At the HSE06 level, rhombohedral CuBa2O2F in R-3m shows a V/N of 22 Å^3/atom.
At the r²SCAN level, Ca2OTe in P4/nmm shows a calculated minimum direct band gap of 2.290 eV.
According to r²SCAN, tetragonal AuPtMg2Ba in I4mm has a ρ0λ along c of 14.26 10⁻¹⁶ Ω m².
At the HSE12s+SOC level, cubic PdMo3 in Pm-3n (using the Nb3Pd cell parameters) shows a density of states within about 0.2 eV of the Fermi energy of 0.917 states/eV per atom.
At the WC level, TlGeSbBr6 in P312 shows a directional harmonic mean hole mass ⟨1/mh*⟩⁻¹ of 0.461 m_0.
At the r²SCAN level, rhombohedral AlIn2Y2N5 in R-3m shows a V/N of 13 Å^3/atom.
At the MACE-MPA-0 (machine-learned potential) level, monoclinic CdLiNaO2 in C2/m (biaxially strained by +2.25% in the (001) plane) (remark: without LO-TO splitting) shows a highest-frequency Γ mode without LO–TO splitting of 511 cm^-1.
At the CHGNet 0.3.0 (machine-learned potential) level, FeCuN in P4/nmm (at 12 GPa) shows a lowest optical-branch frequency at the BZ center (negative for an imaginary mode) of -49.11 cm^-1.
According to r²SCAN, hexagonal ZnIr3 in P-6m2 has a crystal density of 18.99 g/cm^3, a nearest-neighbor distance averaged over all atoms of 2.669 Å, a lattice parameter along the a axis of 2.731 Å, a c lattice constant of 8.690 Å and an average nearest-neighbor distance at the 12-coordinate Ir site of 2.713 Å.
At the PBEsol+SOC level, monoclinic Pb2VBr6 in C2/m (using the VPb2I6 cell parameters) shows a magnetization M of 0.3 μB/atom.
In the lab, In0.8Ga0.2N (alloy, P63mc) shows a thermal conductivity of 5.3 W/(m K) (film, 723 nm, 295 K, time-domain thermoreflectance). According to PET-MAD-S 1.6 (machine-learned potential), rhombohedral ordered In0.8Ga0.2N in R3m has a lowest optical-branch frequency at the BZ center (negative for an imaginary mode) of 53.50 cm^-1, a directionally averaged lattice thermal conductivity κL at room temperature of 51.74 W/m·K, a phonon thermal conductivity κph in the plane normal to c at room temperature of 56.90 W/m·K and an average lattice thermal conductivity of the isotopically pure crystal at room temperature of 52.46 W/m·K.
At the HSE06 level, tetragonal ordered In0.5Ga0.5Sb0.5As0.5 in P4/nmm shows a formation energy per atom of 0.0 eV/atom.
According to PBEsol, monoclinic ordered Zr0.5Ti0.5V2Mo3 in C2/m has a lowest optical-branch frequency at the BZ center (negative for an imaginary mode) of 135.4 cm^-1.
At the HSE06 level, monoclinic Ag3CuNa2Cl6 in C2 shows a calculated bandgap of 2.7 eV.
At the r²SCAN level, tetragonal RhMo2Nb2Ta in I4mm (at 12 GPa) shows a density of states within about 0.4 eV of the Fermi energy of 0.616 states/eV per atom.
At the PET-MAD-S 1.6 (machine-learned potential) level, monoclinic magnesium pyrovanadate (Mg2V2O7) in C2/m shows a lowest optical-branch frequency at the BZ center (negative for an imaginary mode) of 97.62 cm^-1.
At the vdW-DF2 level, AgCdIrH6 in F-43m (remark: without LO-TO splitting) shows a highest-frequency Γ mode without LO–TO splitting of 2019 cm^-1.
At the rSCAN level, tetragonal NiBaGe in P4/nmm (remark: doubtful: it includes the strain energy of another functional's geometry) shows a formation energy per atom of -0.5 eV/atom.
According to SCAN, hexagonal SnAlLa in P-6m2 has a formation energy per atom of -0.7 eV/atom.
At the HSE06 level, MgCd3Te4 in Amm2 shows a calculated minimum direct band gap of 1.876 eV.
At the HSE06 level, rhombohedral silver orthotellurate (Ag6TeO6) in R-3 (remark: doubtful: it relaxed to a cell whose proportions differ from the given one's by over 8%) shows a V/N of 15 Å^3/atom.
According to PBEsol, tetragonal ordered In0.5Al0.5P0.25As0.75 in P-4m2 (biaxially strained by +1% in the (110) plane) has a V/N of 25 Å^3/atom.
According to PBEsol+D3(BJ), orthorhombic ZnBeTe2 in Pmc2_1 has an effective mass of electrons of 0.29 m_0.
According to PBEsol, orthorhombic GaCuCaSr in Amm2 (using the SrCaPdGa cell parameters) has an electron-phonon mass enhancement parameter λ of 0.426 and a conduction-electron mean free path at room temperature of 5.375 nm.
At the PBEsol level, cubic gallium mononitride (biaxially strained by +3% in the (110) plane) shows a total energy per atom referenced to zero strain of 23.70 meV per atom and a mean biaxial stress (tension positive) of 11.30 GPa.
According to HSE06, hexagonal ordered Al0.5In0.5Ni in P6_3/mmc has a calculated bandgap of 0.0 eV.
At the HSE06 level, tetragonal ordered CaIn0.5Ga0.5P in P4mm (at 3 GPa) (remark: without LO-TO splitting) shows a highest-frequency Γ mode without LO–TO splitting of 393 cm^-1.
At the PET-OMat-S (machine-learned potential) level, hexagonal Pd2Ba in P6/mmm shows a V/N of 27 Å^3/atom.
At the HISS level, tetragonal PtCoSi4 in P4/mmm shows a max. Γ phonon freq. (computed cell) of 468.5 cm^-1.
According to PBEsol, Mg3Rh3Ge in R-3m has a lowest optical-branch frequency at the BZ center (negative for an imaginary mode) of -31.81 cm^-1.
According to r²SCAN, Mn3Ga2Al in Cmmm (+3% shear strain between [010] and [001]) has a density of states within about 0.2 eV of the Fermi energy of 0.454 states/eV per atom, a spin polarization around the Fermi energy of -33.65 %, a maximum atom-resolved spin moment of 3.000 μB, a total energy per atom referenced to zero strain of 3.625 meV per atom and a tangential stress of 2.922 GPa.
At the optPBE-vdW level, monoclinic CdPb2O2Cl2 in C2/m shows a formation energy per atom of -1.4 eV/atom.